Computed values

r²SCAN run on Fe4Pt3Ni (P4/mmm) finished: elastic constant C13 = 163.7 GPa, elastic constant C33 = 302.2 GPa, elastic constant C44 = 100.9 GPa, largest spin moment on one atom = 3.258 μB, Poisson's ratio (Hill average) = 0.323, longitudinal speed of sound in a polycrystal = 4.859 km/s
r²SCAN run on Fe (elemental iron) (Fm-3m), (001) facet, 3.4 Å film finished: calculated band gap = 0.0 eV; vs measured: bulk Fe (Im-3m): band gap = 0 eV (a metal, no gap)
TM run on YAuGa6 (P4/mmm), neutral carbon interstitial (C_i), 32-atom cell finished: density of states within about 0.4 eV of the Fermi level = 0.332 states/eV per atom
PBEsol run on (311)-oriented L12 CrPt3 surface (Pm-3m), 5.8 Å film finished: surface energy = 2.5 J/m2
MACE-MPA-0 (machine-learned potential) run on NbRhSb (F-43m) finished: volume = 20 Å³/atom
r²SCAN run on Mg4AuSn (R-3m) finished: density of states within about 0.4 eV of the Fermi level = 0.361 states/eV per atom
r²SCAN run on BaSr3Cu2 (C2/m), (110) surface, 4.2 Å film finished: mean distance to the nearest neighbour = 2.815 Å, distance between the film's outermost nuclei = 3.318 Å, shortest distance between two atoms = 2.336 Å
r²SCAN+D3(BJ)-ATM run on CdZn5SSe5 (Cm), neutral zinc-site vacancy (VZn) (site 2 of 5), 36-atom cell (remark: doubtful: the moment doesn't fit the electron count, so bands are partly filled on this k-mesh) finished: net spin moment of the cell = 0.963 μB, largest spin moment on one atom = 0.158 μB